Computed values

- Sr<sub>2</sub>Pb (Pnma): r²SCAN+rVV10 volume 38 Å^3/atom; vs measured: volume 38.47 Å³/atom (diffraction)
- Pd<sub>2</sub>AgH<sub>2</sub> (P-3m1): r2SCAN volume 11 Å^3/atom